Computed values

## InAlP2 [P-4m2], +3% biaxial strain in the (001) plane, other dimensions held
PBEsol results
E_strain: 20.38 meV atom⁻¹
avg. in-plane stress (+ = tension): 4.521 GPa

## CaMn2Ge2 (calcium manganese germanide) [No. 69]
r2SCAN results
density of states within about 0.4 eV of the Fermi energy: 0.442 states/eV per atom
DOS spin polarization near EF: -6.85 %
largest atomic spin magnetic moment: 3.912 μB
lab value: CaMn2Ge2 (I4/mmm): ordered moment 2.7 μB (for Mn, 2 K, neutron diffraction)

## ordered Mg0.75Hg0.25S [No. 215], (110) in-plane biaxial strain of +1%
DD-r2SCANH+SOC results
computed lowest direct band-gap energy E_dir: 3.576 eV

## Sr2MnSnO6 (strontium manganese tin oxide) [No. 87]
LDA+U results
magnetic moment: 0.3 μB per atom

## YScB4 [Pmma], 2 + 2 superlattice
PBEsol results
formation energy from the elements: -0.7 eV per atom

## intermetallic RhCuAg4 [No. 47]
SevenNet-0 (machine-learned potential) results
lowest optical phonon frequency at Γ (imaginary shown as negative): 33.12 cm⁻¹

## Ra2YMoO6 [Fm-3m]
GAM results
remark: without LO-TO splitting
top zone-centre optical mode: 687 cm⁻¹

## AgZnSbO4 [No. 82]
MACE-MPA-0 (machine-learned potential) results
remark: without LO-TO splitting
top zone-centre optical mode: 708 cm⁻¹

## melonite (NiTe2)
rMS-RPBEl results
atomic volume: 22 Å^3/atom
lab value: volume 22.94 Å³/atom (diffraction)

## Ti3S (titanium sulfide) [No. 167]
r2SCAN results
unit-cell parameter a: 5.434 Å
unit-cell parameter c: 15.99 Å
crystal density: 4.280 g/cm3
mean distance to the closest neighbouring atom: 2.303 Å

## ScAl2CNO [No. 166]
LDA results
atomic volume: 11 Å^3/atom

## ordered In0.5Ga0.5N [No. 156], -3% uniaxial deformation along [0001], cell otherwise fixed
PET-OMAD-S (machine-learned potential) results
lowest optical phonon frequency at Γ (imaginary shown as negative): 100.7 cm⁻¹

## ordered Ge0.5Sn0.5 [No. 187]
PET-OMat-S (machine-learned potential) results
atomic volume: 30 Å^3/atom

## intermetallic FePtNi [No. 107], (110) in-plane biaxial strain of +2.4%
r2SCAN results
relative change in the (110) interplanar spacing: -3.054 %

## ZnHfO3 (zinc hafnium oxide) [No. 148]
r2SCAN+D3(BJ) results
computed lowest direct band-gap energy E_dir: 4.928 eV

## intermetallic Re3Sn [No. 223]
LDA results
density of states within about 0.2 eV of the Fermi energy: 1.008 states/eV per atom

## intermetallic Sc2TiZn3 [No. 65]
MACE-MPA-0 (machine-learned potential) results
atomic volume: 17 Å^3/atom

## HgZnTe2 [P3m1]
LC-ωPBE results
computed lowest direct band-gap energy E_dir: 5.088 eV

## Sc5Al2N7 (scandium aluminum nitride) [No. 166], (0001) in-plane biaxial strain of +1%
PET-OMAD-S (machine-learned potential) results
orientation-averaged phonon thermal conductivity at 300 K: 14.40 W/(m·K)
lattice thermal conductivity perpendicular to the c axis at 300 K: 14.47 W/(m·K)
lattice thermal conductivity parallel to c (300 K): 14.27 W/(m·K)
Tr(κL)/3 at 300 K with zero isotopic mass variance: 14.41 W/(m·K)

## Pb2Sn2HgS5 (lead tin mercury sulfide) [No. 8]
PBEsol results
remark: without LO-TO splitting
top zone-centre optical mode: 310 cm⁻¹

## intermetallic HfZnGa2 [No. 123]
HSE06 results
computed bandgap: 0.0 eV

## intermetallic MgAg6Al [No. 123]
rMS-RPBEl results
density of states within about 0.2 eV of the Fermi energy: 0.271 states/eV per atom

## In6NP4As [R3]
SevenNet-l3i5+D3(BJ) (machine-learned potential) results
atomic volume: 24 Å^3/atom

## MoSi2-type Ti2Pd [No. 139]
PBEsol results
lowest optical phonon frequency at Γ (imaginary shown as negative): 157.1 cm⁻¹